CaGa2, thin (10-10)-oriented layer, about 8 Å thick, with tin in place of the outermost gallium by PBEsol+D3(BJ) => work function φ 4.6 eV
SnSb2Te4, Va_{Sn}^{0} center in a sheet, 28-atom host supercell by optB88-vdW => work function φ 5.2 eV
BaFe2As2, (101) film, about 8 Å thick by PBE (remark: doubtful: the cells may be in different spin or electronic states, so their differences needn't come from the stated change) => work function φ 3.2 eV
ZrWC2 (P-6m2), (11-20) surface, 7.6 Å film by PBEsol => work function φ 3.5 eV
FeCoNi(100) slab (I4mm, #107), film 6.2 angstroms in thickness by PBE => work function φ 4.3 eV
hexagonal close-packed Ti(0001) slab, film 13.9 angstroms in thickness by r2SCAN => work function φ 4.5 eV [expt.: work function 4.45 eV ((0001) face)]
CoNiB2 (Amm2), (010) surface, 5.7 Å film by r2SCAN => work function φ 5.0 eV
PdNiSi2(100) slab (Pmn21, #31), film 10.2 angstroms in thickness by RPBE => work function φ 4.6 eV
Na2MgSn(10-10) slab (P63/mmc, #194), film 13.0 angstroms in thickness by SCAN => work function φ 3.4 eV
MgAl(11-20) slab (R-3m, #166), film 9.1 angstroms in thickness by PBE => work function φ 3.5 eV
LuAuSn (F-43m), (110) surface, 7.1 Å film by r2SCAN => work function φ 4.3 eV
CoWP(010) slab (Pnma, #62), film 7.5 angstroms in thickness by PBE => work function φ 4.8 eV